rev-vdW-DF2 predicts that BP (boron phosphide) (No. 187) (+2% biaxial strain in the (0001) plane, other dimensions held) (remark: without LO-TO splitting) has an ω_max(Γ) of 895 1/cm. Experimentally, unstrained BP (zinc blende, F-43m) has a highest zone-centre phonon of 794 cm⁻¹ (300 K, Raman scattering). PBE predicts that HgZnSiSe4 (No. 82) has a unit-cell parameter a of 6.000 Å, a length of lattice vector c of 10.47 Å, a ρ of 5.376 g/cm3 and an average nearest-neighbor distance ⟨d_NN⟩ of 2.391 Å. PET-OMat-S (machine-learned potential) gives perovskite lanthanum scandate (-2% biaxial strain in the (001) plane) an energy difference ΔE with respect to the unstrained lattice of 9.032 meV/atom and a mean in-plane stress (negative in compression) of -5.512 GPa. r2SCAN predicts that rock-salt LaSb (Fm-3m) has a density of states within about 0.2 eV of the Fermi energy of 0.073 states/eV per atom. rev-vdW-DF2 predicts that SnSb2Te4 (No. 166) (+0.8% biaxial strain in the (0001) plane) has a mean atomic volume of 32.8 Å3/atom. Measurements on unstrained SnSb2Te4 (R-3m) find a volume of 31.94 Å³/atom (diffraction). HSE06@PBE predicts that ZrPtS4 (No. 10) (-0.75% biaxial strain in the (100) plane) has a theoretical bandgap energy of 1.33 eV. PBEsol predicts that rhombohedral aluminum fluoride (at 6 GPa) has a theoretical minimum vertical band gap of 8.133 eV. In experiments on AlF3 (R-3c) at ambient pressure, the band gap is 11.0 eV (approximate value). PBE gives CaAg4Sb2 (R-3m) (on the lattice of CaAg4Bi2) a density of states within about 0.2 eV of the Fermi energy of 0.130 states/eV per atom. PET-MAD-S 1.6 (machine-learned potential) predicts that AlB4N5 (No. 160) (-1% biaxial strain in the (10-10) plane) has a mean atomic volume of 6.6 Å3/atom. LDA gives InGaP2 (P3m1) a theoretical bandgap energy of 0.30 eV. As measured, InGaP2 (phase not stated) has a band gap of 1.83 eV (p-type). PBEsol predicts that NbMo2C3 (P-62m) (at 10 GPa) has a density of states within about 0.2 eV of the Fermi energy of 0.364 states/eV per atom. PBEsol predicts that CdAs2 (I4122) (+1% biaxial strain in the (001) plane) has an energy difference ΔE with respect to the unstrained lattice of 0.872 meV/atom and a mean in-plane stress (negative in compression) of 0.614 GPa. PBE predicts that Ba2SrTi3O9 (P4mm) has a theoretical minimum vertical band gap of 2.375 eV. PBE+D3 gives 21R-silicon carbide (+1% biaxial strain in the (11-20) plane) an effective mass of electrons of 0.52 m0. As measured, unstrained SiC (alpha, wurtzite, P63mc) has an electron mass of 0.6 m_e (300 K). r2SCAN+rVV10 predicts that CaMg9Co2 (P6/mmm) (+1.6% uniaxial strain along [1-100]) has a density of states within about 0.4 eV of the Fermi energy of 0.698 states/eV per atom. SevenNet-l3i5 (machine-learned potential) predicts that Ni3TeO6 (nickel orthotellurate) (No. 146) has a mean atomic volume of 10.7 Å3/atom. Measurements on it find a volume of 10.37 Å³/atom (292 K, diffraction). PBE gives CoRu3Si4 (No. 6) (at 8 GPa) a mean atomic volume of 12.8 Å3/atom. PBEsol gives V2MoRu (No. 225) (at 3 GPa) a minimum optical phonon frequency ω_min at the Γ point (imaginary modes negative) of 207.1 1/cm. LDA gives InAl3PAs3 (Pm) (-2.4% uniaxial strain along [001]) an orientationally averaged effective hole mass (harmonic average) of 0.245 m0. MACE-MPA-0 (machine-learned potential) gives Sn4P3 (tetratin triphosphide) (No. 166) (+1.5% uniaxial strain along [11-20]) a mean atomic volume of 23.8 Å3/atom. SevenNet-l3i5 (machine-learned potential) gives RhCo (No. 187) (-2.4% biaxial strain in the (10-10) plane) a mean atomic volume of 12.3 Å3/atom. PET-OMat-S (machine-learned potential) predicts that InH3 (indium trihydride) (No. 221) has a ΔE_f of 0.29 eV atom⁻¹. PBEsol predicts that SiAl2 (No. 164) has a mean atomic volume of 15.3 Å3/atom. LDA gives MoSeTe (P63mc) an orientationally averaged effective hole mass (harmonic average) of 0.997 m0.